Calculated properties

CrPt3 (Pm-3m), on the lattice of CrAu3; PBEsol; density of states N(E) averaged over approximately E_F ± 0.2 eV: 1.546 states/eV per atom; mean magnitude of the group velocity on the Fermi surface: 2.572 10⁵ m/s; spin polarization near the Fermi level: 55.05 %; maximum local spin moment: 2.959 Bohr magnetons; vs lab value: unstrained CrPt3 (Pm-3m): ordered moment 2.88 μB (for Cr, polarized neutron diffraction)
AuPd₂V (P4/mmm, No. 123), -1.5% uniaxial strain along [100]; HSE06; density of states N(E) averaged over approximately E_F ± 0.2 eV: 0.687 states/eV per atom; mean magnitude of the group velocity on the Fermi surface: 4.824 10⁵ m/s; uniaxial normal stress (compression negative): -0.645 GPa
SbSO (I4/mmm, No. 139), -2% uniaxial strain along [110]; r2SCAN-L; density of states N(E) averaged over approximately E_F ± 0.2 eV: 0.063 states/eV per atom
Y4Hg3Zn (P4/mmm), at 8 GPa; r2SCAN; density of states N(E) averaged over approximately E_F ± 0.2 eV: 0.774 states/eV per atom
NbMn4In (F-43m); HSE06; density of states N(E) averaged over approximately E_F ± 0.2 eV: 0.045 states/eV per atom; spin polarization near the Fermi level: 74.80 %; maximum local spin moment: 4.149 Bohr magnetons
TiNb4AlC2 (P-6m2); optB86b-vdW; density of states N(E) averaged over approximately E_F ± 0.2 eV: 0.810 states/eV per atom
ordered BaIn₀.₅Al₁.₅ (Cm, No. 8); BEEF-vdW; density of states N(E) averaged over approximately E_F ± 0.2 eV: 0.151 states/eV per atom
Ti3Cu4 (I4/mmm); HSE06; density of states N(E) averaged over approximately E_F ± 0.2 eV: 0.305 states/eV per atom; spin polarization near the Fermi level: -3.99 %; maximum local spin moment: 0.569 Bohr magnetons; vs lab value: ordered moment 0.17 μB (single crystal, for Ti, 5 K, single-crystal neutron diffraction)
AlAg₂Ba (R3̄m, No. 166), on the lattice of BaCu2Al; HSE06; density of states N(E) averaged over approximately E_F ± 0.2 eV: 0.409 states/eV per atom; mean magnitude of the group velocity on the Fermi surface: 7.486 10⁵ m/s
MoHfC (Fmmm, No. 69); r2SCAN-L; density of states N(E) averaged over approximately E_F ± 0.2 eV: 0.543 states/eV per atom
YMg₆Ca (P6̄m2, No. 187); r2SCAN-L; density of states N(E) averaged over approximately E_F ± 0.2 eV: 0.732 states/eV per atom
ZrRu2In (Fm-3m); r2SCAN; density of states N(E) averaged over approximately E_F ± 0.2 eV: 0.994 states/eV per atom; mean magnitude of the group velocity on the Fermi surface: 3.089 10⁵ m/s; directionally averaged bare plasma frequency: 4.288 eV; orientation-averaged ρλ product: 10.02 10⁻¹⁶ Ω m²
WIr (I41/amd); HSE06; density of states N(E) averaged over approximately E_F ± 0.2 eV: 0.605 states/eV per atom; mean magnitude of the group velocity on the Fermi surface: 5.874 10⁵ m/s
GaRhRuGe (F4̄3m, No. 216); r2SCAN; density of states N(E) averaged over approximately E_F ± 0.2 eV: 0.244 states/eV per atom; mean magnitude of the group velocity on the Fermi surface: 3.773 10⁵ m/s; directionally averaged bare plasma frequency: 3.353 eV; orientation-averaged ρλ product: 26.26 10⁻¹⁶ Ω m²
ordered Sn₀.₅Ge₀.₅ (Pmma, No. 51), at 6 GPa; HSE06; density of states N(E) averaged over approximately E_F ± 0.2 eV: 0.020 states/eV per atom
Al₃CoAg₂ (P4/mmm, No. 123), on the lattice of Ir2CoAl3; HISS; density of states N(E) averaged over approximately E_F ± 0.2 eV: 0.238 states/eV per atom
NaSrBa₂ (Pmmm, No. 47), on the lattice of Ba2SrCa; r2SCAN; density of states N(E) averaged over approximately E_F ± 0.2 eV: 1.085 states/eV per atom; mean magnitude of the group velocity on the Fermi surface: 3.109 10⁵ m/s; directionally averaged bare plasma frequency: 2.553 eV; orientation-averaged ρλ product: 28.72 10⁻¹⁶ Ω m²
SnMoTi₂ (P4/mmm, No. 123); r2SCAN; density of states N(E) averaged over approximately E_F ± 0.2 eV: 0.575 states/eV per atom; mean magnitude of the group velocity on the Fermi surface: 3.306 10⁵ m/s; directionally averaged bare plasma frequency: 3.377 eV; ab-plane unscreened plasma frequency: 3.236 eV; intraband plasma frequency ω_p (E ∥ c): 3.644 eV; orientation-averaged ρλ product: 17.44 10⁻¹⁶ Ω m²
Re2GaC (R3m); r2SCAN; density of states N(E) averaged over approximately E_F ± 0.2 eV: 0.737 states/eV per atom; mean magnitude of the group velocity on the Fermi surface: 3.663 10⁵ m/s
Hf₂CS (R3̄m, No. 166); LDA; density of states N(E) averaged over approximately E_F ± 0.2 eV: 0.314 states/eV per atom; mean magnitude of the group velocity on the Fermi surface: 4.364 10⁵ m/s; ΔE (vs. P63/mmc phase): 101.5 meV/atom; directionally averaged bare plasma frequency: 3.370 eV; ab-plane unscreened plasma frequency: 3.985 eV; orientation-averaged ρλ product: 22.57 10⁻¹⁶ Ω m²
CuPt₂W (P4/mmm, No. 123); WC; density of states N(E) averaged over approximately E_F ± 0.2 eV: 0.460 states/eV per atom; mean magnitude of the group velocity on the Fermi surface: 5.511 10⁵ m/s
Hf₃C₂ (P3̄m1, No. 164); HSE06; density of states N(E) averaged over approximately E_F ± 0.2 eV: 0.469 states/eV per atom
LuPd2Sn (Fm-3m); r2SCAN; density of states N(E) averaged over approximately E_F ± 0.2 eV: 0.409 states/eV per atom; mean magnitude of the group velocity on the Fermi surface: 6.132 10⁵ m/s; directionally averaged bare plasma frequency: 4.888 eV; orientation-averaged ρλ product: 13.83 10⁻¹⁶ Ω m²
VCr7 (I4/mmm); r2SCAN-L; density of states N(E) averaged over approximately E_F ± 0.2 eV: 0.604 states/eV per atom
LiTa₂ (P2₁/m, No. 11); LDA; density of states N(E) averaged over approximately E_F ± 0.2 eV: 0.935 states/eV per atom
TiMo₂Se₆ (C2/m, No. 12); rVV10 (remark: doubtful); density of states N(E) averaged over approximately E_F ± 0.2 eV: 0.311 states/eV per atom
Ag₃CuTi₂ (P6̄m2, No. 187), -0.75% biaxial strain in the (11-20) plane; TM; density of states N(E) averaged over approximately E_F ± 0.2 eV: 0.742 states/eV per atom; E(ε) − E(0): 1.671 meV/atom; mean in-plane stress σ_∥ (positive = tensile): -1.971 GPa
ZnTi₆Sb₂ (P6̄2m, No. 189); r2SCAN; density of states N(E) averaged over approximately E_F ± 0.2 eV: 0.684 states/eV per atom
LaAuZn2Ga (I4mm); PBEsol; density of states N(E) averaged over approximately E_F ± 0.2 eV: 0.507 states/eV per atom; Hill-averaged shear modulus G_H: 32.35 GPa; Hill Young's modulus E_H: 86.76 GPa; elastic stiffness coefficient c11: 143.6 GPa; elastic stiffness coefficient c12: 47.58 GPa; elastic stiffness coefficient c13: 79.47 GPa
ordered In₀.₅Al₀.₅P₀.₂₅Sb₀.₇₅ (R3m, No. 160), -3% biaxial strain in the (0001) plane; r2SCAN; density of states N(E) averaged over approximately E_F ± 0.2 eV: 0.032 states/eV per atom; E(ε) − E(0): 19.24 meV/atom; mean in-plane stress σ_∥ (positive = tensile): -3.599 GPa
Au3Ag2 (C2/m), at 2 GPa; r2SCAN; density of states N(E) averaged over approximately E_F ± 0.2 eV: 0.247 states/eV per atom
ZrCo₂Ge₂ (I4/mmm, No. 139), -1.6% biaxial strain in the (110) plane; PBEsol; density of states N(E) averaged over approximately E_F ± 0.2 eV: 0.644 states/eV per atom; E(ε) − E(0): 8.395 meV/atom; mean in-plane stress σ_∥ (positive = tensile): -5.980 GPa